Relaxed structures from a DFT study of Ni on Al's site in AlN (P63mc)

They can include metastable forms, forms that only their symmetry keeps from distorting, and reference structures, such as a clean host or a free molecule. Many lattices were held, and may come from another functional.

A supercell with the defect (35 Al, 36 N and 1 Ni atoms, charge -1, net moment 2 μB), relaxed in r2SCAN:
72
Lattice="9.3154 0 0 4.6577 8.0673 0 0 0 9.952" pbc="T T T"
Al 3.111 1.783 0.008
Al 6.223 1.793 0.011
Al 4.653 4.484 0.007
Al 7.769 4.47 0.011
Al 10.853 4.475 0.008
Al 6.221 7.17 0.008
Al 9.316 7.171 0
Al 12.419 7.187 0.008
N 3.108 1.793 1.913
N 6.205 1.796 1.915
N 4.654 4.484 1.909
N 7.757 4.485 1.915
N 10.867 4.484 1.912
N 6.211 7.168 1.913
N 9.315 7.171 1.906
N 12.418 7.171 1.912
N 9.312 1.794 2.015
Al 1.543 0.901 2.493
Al 4.657 0.897 2.493
Al 7.768 0.905 2.492
Al 3.1 3.585 2.493
Al 6.209 3.586 2.495
Al 9.311 3.576 2.492
Al 4.656 6.279 2.493
Al 7.762 6.274 2.493
Al 10.867 6.275 2.492
N 1.562 0.891 4.403
N 4.657 0.894 4.393
N 7.752 0.892 4.404
N 3.104 3.587 4.392
N 6.206 3.588 4.394
N 9.314 3.597 4.404
N 4.656 6.274 4.392
N 7.765 6.276 4.393
N 10.865 6.276 4.393
Al 3.107 1.793 4.983
Al 6.208 1.793 4.984
Al 9.315 1.793 4.971
Al 4.655 4.483 4.986
Al 7.761 4.483 4.984
Al 10.865 4.484 4.986
Al 6.211 7.169 4.983
Al 9.314 7.171 4.989
Al 12.418 7.172 4.986
N 3.114 1.799 6.872
N 6.205 1.799 6.873
N 9.319 1.79 6.878
N 4.655 4.483 6.884
N 7.755 4.483 6.873
N 10.871 4.484 6.877
N 6.209 7.16 6.872
N 9.314 7.171 6.889
N 12.42 7.166 6.877
Al 1.563 0.89 7.477
Al 4.66 0.901 7.486
Al 7.76 0.899 7.485
Al 3.101 3.584 7.476
Al 6.21 3.586 7.477
Al 9.311 3.586 7.485
Al 4.657 6.278 7.476
Al 7.759 6.27 7.486
Al 10.871 6.273 7.484
N 1.677 0.824 9.329
N 7.675 0.859 9.343
N 9.303 3.679 9.343
N 4.668 0.902 9.378
N 3.105 3.585 9.374
N 6.202 3.59 9.373
N 4.658 6.275 9.374
N 7.763 6.262 9.378
N 10.874 6.271 9.377
Ni 9.353 1.77 9.939

A supercell with the defect (95 Al, 96 N and 1 Ni atoms, charge -1, net moment 2 μB), relaxed in r2SCAN:
192
Lattice="12.4205 0 0 6.2102 10.7565 0 0 0 14.928" pbc="T T T"
Al 3.115 1.783 0.009
Al 6.215 1.795 0.013
Al 9.322 1.794 0.012
Al 4.653 4.481 0.01
Al 7.762 4.482 0.01
Al 10.87 4.476 0.012
Al 13.961 4.475 0.009
Al 6.209 7.175 0.01
Al 9.316 7.165 0.013
Al 12.419 7.164 0.006
Al 15.526 7.171 0.011
Al 7.776 9.856 0.009
Al 10.868 9.86 0.005
Al 13.978 9.864 0.006
Al 17.078 9.874 0.009
N 3.112 1.792 1.913
N 6.21 1.794 1.914
N 9.307 1.796 1.916
N 4.656 4.482 1.911
N 7.76 4.483 1.912
N 10.861 4.487 1.916
N 13.974 4.484 1.913
N 6.209 7.171 1.911
N 9.313 7.169 1.914
N 12.42 7.17 1.909
N 15.525 7.17 1.912
N 7.766 9.853 1.913
N 10.869 9.859 1.909
N 13.973 9.86 1.909
N 17.076 9.857 1.913
N 12.418 1.793 2.016
Al 1.546 0.9 2.489
Al 4.657 0.897 2.496
Al 7.764 0.898 2.496
Al 10.873 0.904 2.488
Al 3.1 3.583 2.494
Al 6.209 3.586 2.497
Al 9.317 3.584 2.497
Al 12.416 3.577 2.488
Al 4.657 6.275 2.496
Al 7.761 6.275 2.497
Al 10.867 6.273 2.496
Al 13.972 6.272 2.494
Al 6.21 8.97 2.494
Al 9.315 8.964 2.496
Al 12.421 8.963 2.492
Al 15.528 8.966 2.494
N 1.564 0.89 4.404
N 4.661 0.896 4.398
N 7.76 0.896 4.398
N 10.856 0.89 4.404
N 3.106 3.586 4.398
N 6.21 3.587 4.397
N 9.313 3.587 4.4
N 12.42 3.6 4.404
N 4.658 6.275 4.397
N 7.762 6.276 4.397
N 10.867 6.278 4.398
N 13.974 6.278 4.397
N 6.21 8.964 4.398
N 9.318 8.962 4.398
N 12.421 8.964 4.394
N 15.524 8.962 4.397
Al 3.105 1.791 4.982
Al 6.21 1.793 4.983
Al 9.314 1.791 4.983
Al 12.42 1.793 4.954
Al 4.656 4.482 4.983
Al 7.762 4.482 4.984
Al 10.868 4.483 4.983
Al 13.971 4.483 4.982
Al 6.209 7.172 4.983
Al 9.315 7.171 4.983
Al 12.42 7.171 4.982
Al 15.525 7.171 4.983
Al 7.764 9.861 4.982
Al 10.869 9.86 4.982
Al 13.973 9.86 4.982
Al 17.076 9.861 4.982
N 3.107 1.793 6.883
N 6.21 1.793 6.882
N 9.312 1.793 6.883
N 12.42 1.792 6.868
N 4.658 4.483 6.882
N 7.76 4.483 6.882
N 10.865 4.483 6.883
N 13.974 4.484 6.883
N 6.209 7.169 6.882
N 9.314 7.17 6.882
N 12.42 7.172 6.882
N 15.525 7.171 6.883
N 7.763 9.857 6.883
N 10.869 9.859 6.882
N 13.972 9.859 6.882
N 17.077 9.857 6.883
Al 1.55 0.898 7.463
Al 4.658 0.896 7.471
Al 7.763 0.896 7.472
Al 10.871 0.898 7.464
Al 3.105 3.586 7.47
Al 6.21 3.586 7.472
Al 9.314 3.586 7.469
Al 12.42 3.582 7.464
Al 4.657 6.275 7.473
Al 7.762 6.275 7.472
Al 10.868 6.275 7.472
Al 13.973 6.275 7.472
Al 6.21 8.963 7.47
Al 9.316 8.964 7.471
Al 12.421 8.964 7.474
Al 15.525 8.964 7.472
N 1.553 0.897 9.362
N 4.66 0.895 9.367
N 7.762 0.896 9.368
N 10.87 0.898 9.363
N 3.107 3.587 9.364
N 6.21 3.586 9.37
N 9.313 3.587 9.364
N 12.421 3.584 9.363
N 4.658 6.275 9.37
N 7.763 6.275 9.37
N 10.869 6.276 9.368
N 13.973 6.276 9.369
N 6.21 8.962 9.364
N 9.318 8.963 9.367
N 12.421 8.964 9.373
N 15.525 8.964 9.369
Al 3.106 1.793 9.956
Al 6.211 1.792 9.963
Al 9.317 1.794 9.957
Al 12.421 1.792 9.966
Al 4.656 4.481 9.963
Al 7.763 4.482 9.962
Al 10.868 4.48 9.957
Al 13.972 4.48 9.959
Al 6.21 7.173 9.963
Al 9.316 7.171 9.963
Al 12.42 7.17 9.965
Al 15.525 7.172 9.963
Al 7.762 9.859 9.956
Al 10.867 9.86 9.965
Al 13.974 9.861 9.965
Al 17.079 9.862 9.959
N 3.113 1.796 11.844
N 9.311 1.797 11.845
N 10.861 4.482 11.845
N 13.975 4.482 11.849
N 7.763 9.85 11.844
N 17.079 9.857 11.849
N 6.211 1.793 11.857
N 12.424 1.79 11.861
N 4.657 4.482 11.859
N 7.76 4.483 11.859
N 6.209 7.17 11.859
N 9.315 7.169 11.857
N 12.42 7.169 11.862
N 15.525 7.171 11.859
N 10.868 9.859 11.862
N 13.974 9.861 11.862
Al 1.565 0.889 12.458
Al 4.658 0.899 12.456
Al 7.768 0.901 12.456
Al 10.865 0.899 12.466
Al 3.101 3.582 12.451
Al 6.21 3.585 12.452
Al 9.317 3.584 12.451
Al 12.417 3.587 12.466
Al 4.657 6.275 12.452
Al 7.763 6.275 12.452
Al 10.866 6.268 12.456
Al 13.974 6.269 12.455
Al 6.211 8.969 12.451
Al 9.313 8.963 12.456
Al 12.422 8.963 12.455
Al 15.53 8.966 12.455
N 1.683 0.822 14.308
N 10.773 0.857 14.322
N 3.108 3.585 14.348
N 9.306 3.592 14.348
N 12.408 3.688 14.322
N 6.213 8.962 14.348
N 4.683 0.898 14.35
N 7.753 0.902 14.351
N 6.209 3.589 14.35
N 4.659 6.274 14.35
N 7.759 6.275 14.35
N 10.859 6.281 14.351
N 13.982 6.281 14.351
N 9.327 8.942 14.35
N 12.424 8.962 14.351
N 15.525 8.954 14.351
Ni 12.457 1.772 14.915

A supercell with the defect (35 Al, 36 N and 1 Ni atoms, charge -1, net moment 2 μB), relaxed in HSE06 with r2SCAN's correction to the forces for the k-mesh:
72
Lattice="9.3133 0 0 4.6567 8.0656 0 0 0 9.9491" pbc="T T T"
Al 3.112 1.782 0.006
Al 6.22 1.79 0.009
Al 4.653 4.483 0.006
Al 7.768 4.47 0.01
Al 10.851 4.476 0.005
Al 6.222 7.169 0.006
Al 12.413 7.184 0.005
N 3.105 1.79 1.912
N 6.202 1.793 1.914
N 4.652 4.48 1.907
N 7.754 4.481 1.914
N 10.862 4.48 1.911
N 6.208 7.165 1.912
N 9.311 7.167 1.904
N 12.413 7.167 1.911
N 9.309 1.791 2.017
Al 1.544 0.901 2.495
Al 4.657 0.896 2.491
Al 7.768 0.904 2.494
Al 3.1 3.584 2.49
Al 6.209 3.584 2.493
Al 9.31 3.574 2.494
Al 4.655 6.278 2.49
Al 7.761 6.272 2.491
Al 10.865 6.273 2.49
N 1.565 0.892 4.404
N 4.66 0.896 4.39
N 7.753 0.893 4.404
N 3.107 3.589 4.39
N 6.208 3.589 4.391
N 9.315 3.599 4.405
N 4.658 6.275 4.39
N 7.766 6.276 4.391
N 10.866 6.277 4.391
Al 3.108 1.793 4.981
Al 6.207 1.793 4.982
Al 9.314 1.792 4.97
Al 4.655 4.482 4.984
Al 7.761 4.483 4.982
Al 10.864 4.483 4.983
Al 6.211 7.167 4.981
Al 9.313 7.17 4.986
Al 12.416 7.17 4.983
N 3.112 1.797 6.869
N 6.201 1.796 6.871
N 9.315 1.787 6.877
N 4.652 4.48 6.881
N 7.751 4.48 6.871
N 10.868 4.481 6.874
N 6.206 7.156 6.869
N 9.311 7.167 6.886
N 12.415 7.162 6.874
Al 1.565 0.889 7.474
Al 4.659 0.901 7.482
Al 7.757 0.897 7.482
Al 3.102 3.583 7.473
Al 6.209 3.584 7.474
Al 9.31 3.586 7.482
Al 4.656 6.277 7.473
Al 7.758 6.268 7.482
Al 10.869 6.271 7.481
N 1.683 0.825 9.324
N 7.674 0.859 9.339
N 9.305 3.682 9.339
N 4.67 0.903 9.375
N 3.107 3.586 9.371
N 6.204 3.591 9.37
N 4.659 6.276 9.371
N 7.764 6.263 9.375
N 10.873 6.272 9.373
Ni 9.341 1.771 9.941
Al 9.314 7.169 9.948

A supercell with the defect (35 Al, 36 N and 1 Ni atoms, charge -1, net moment 2 μB), relaxed in PBEsol with r2SCAN's correction to the forces for the k-mesh:
72
Lattice="9.3391 0 0 4.6695 8.0879 0 0 0 9.9644" pbc="T T T"
Al 3.115 1.791 0.009
Al 6.241 1.802 0.011
Al 4.665 4.496 0.006
Al 7.787 4.479 0.011
Al 10.883 4.481 0.007
Al 6.233 7.191 0.009
Al 9.34 7.189 -0.001
Al 12.457 7.207 0.007
N 3.116 1.796 1.917
N 6.219 1.798 1.918
N 4.664 4.492 1.912
N 7.774 4.493 1.918
N 10.893 4.493 1.915
N 6.226 7.181 1.917
N 9.337 7.186 1.909
N 12.448 7.185 1.915
N 9.337 1.794 2
Al 1.551 0.901 2.486
Al 4.671 0.898 2.495
Al 7.789 0.906 2.486
Al 3.108 3.593 2.495
Al 6.225 3.594 2.497
Al 9.336 3.585 2.486
Al 4.668 6.295 2.495
Al 7.783 6.289 2.495
Al 10.896 6.29 2.493
N 1.569 0.895 4.403
N 4.673 0.898 4.399
N 7.777 0.897 4.403
N 3.116 3.598 4.399
N 6.225 3.599 4.4
N 9.341 3.607 4.403
N 4.671 6.292 4.399
N 7.788 6.294 4.399
N 10.897 6.294 4.4
Al 3.115 1.796 4.988
Al 6.226 1.797 4.988
Al 9.341 1.797 4.971
Al 4.668 4.495 4.991
Al 7.783 4.494 4.988
Al 10.893 4.494 4.99
Al 6.228 7.189 4.988
Al 9.339 7.189 4.995
Al 12.451 7.192 4.99
N 3.117 1.799 6.883
N 6.22 1.8 6.883
N 9.34 1.792 6.879
N 4.664 4.492 6.893
N 7.773 4.491 6.883
N 10.895 4.492 6.887
N 6.223 7.178 6.883
N 9.336 7.187 6.899
N 12.449 7.185 6.887
Al 1.562 0.895 7.491
Al 4.671 0.903 7.495
Al 7.784 0.904 7.494
Al 3.109 3.593 7.484
Al 6.225 3.594 7.484
Al 9.335 3.59 7.494
Al 4.669 6.294 7.484
Al 7.779 6.286 7.495
Al 10.899 6.288 7.493
N 1.669 0.838 9.353
N 4.683 0.907 9.392
N 7.709 0.872 9.361
N 3.117 3.597 9.385
N 6.219 3.603 9.384
N 9.329 3.677 9.361
N 4.673 6.292 9.385
N 7.785 6.281 9.392
N 10.906 6.289 9.391
Ni 9.375 1.777 9.959
